1. MgCdSTe in Pmm2, #25, S_Te^× defect, 32-atom cell: DSH computed widest DOS gap near the Fermi level E_F 2.405 eV, computed gap between the highest occupied and lowest unoccupied levels 2.405 eV
2. zinc blende SiGe in F-43m, #216, vanadium atom occupying a Si lattice site, 1 in 27: SOGGA (remark: doubtful: the moment doesn't fit the electron count, so bands are partly filled on this k-mesh) computed widest DOS gap near the Fermi level E_F 0.300 eV, computed gap between the highest occupied and lowest unoccupied levels 0.000 eV [lab value: Si0.5Ge0.5 (alloy, amorphous): optical gap 1.45 eV (film, hydrogenated a-Si,Ge:H, about 50 at.% Ge, glow discharge, Tauc plot)]
3. chalcopyrite silver aluminum sulfide, Bi_Ag defect, 1 in 8: LDA computed widest DOS gap near the Fermi level E_F 1.013 eV, computed gap between the highest occupied and lowest unoccupied levels 0.210 eV [lab value: undoped AgAlS2 (I-42d): band gap 3.13 eV (single crystal, room-temperature gap)]
4. Sr2HfPbO6 in P2_1/c, #14: DD-RSH-CAM computed widest DOS gap near the Fermi level E_F 5.115 eV, computed gap between the highest occupied and lowest unoccupied levels 5.115 eV
5. Ag2MnSnS4 in I-4, #82: evGW@r2SCAN computed widest DOS gap near the Fermi level E_F 1.584 eV, computed gap between the highest occupied and lowest unoccupied levels 1.584 eV [lab value: Ag2MnSnS4 (monoclinic): band gap 2.0 eV]
6. KTl in P6_3/mmc, #194, Au_Tl defect (site 1 of 2), 1 in 16: HSE06 (remark: doubtful) computed widest DOS gap near the Fermi level E_F 0.211 eV, computed gap between the highest occupied and lowest unoccupied levels 0.211 eV, net spin magnetization integrated over the cell 2 μ_B
7. Ba4SeTe3 in Pmmm, #47: HSE06 computed widest DOS gap near the Fermi level E_F 2.359 eV, computed gap between the highest occupied and lowest unoccupied levels 2.359 eV
8. Ag2Al2S3Te in C2, #5: HSE06 computed widest DOS gap near the Fermi level E_F 2.610 eV, computed gap between the highest occupied and lowest unoccupied levels 2.610 eV
9. Bi2GeO5 in Cm, #8, Cl_O defect (site 3 of 4), 1 in 20: HSE06 computed widest DOS gap near the Fermi level E_F 2.797 eV, computed gap between the highest occupied and lowest unoccupied levels 0.000 eV [lab value: Bi2GeO5 (orthorhombic, Cmc21): optical gap 3.35 eV (powder, nanostructure, from absorption edge near 370 nm, nanosheet microflowers, UV-vis diffuse reflectance)]
10. BeV2O6 in C2, #5, N_O defect (site 3 of 3), 8.33% N: HSE06 (remark: doubtful) computed widest DOS gap near the Fermi level E_F 2.525 eV, computed gap between the highest occupied and lowest unoccupied levels 2.525 eV, net spin magnetization integrated over the cell 1 μ_B, largest local spin magnetic moment μ_spin 0.700 μ_B
11. In4Ga4Se7Te in Pm, Zn substituting for In (site 1 of 4), 1 in 8: r2SCAN+D3(BJ) computed widest DOS gap near the Fermi level E_F 0.689 eV, computed gap between the highest occupied and lowest unoccupied levels 0.000 eV
12. HfSn3O8 in Cm, #8, Vac_O^× defect (site 6 of 8), 36-atom cell: DD-r2SCANH computed widest DOS gap near the Fermi level E_F 3.697 eV, computed gap between the highest occupied and lowest unoccupied levels 3.697 eV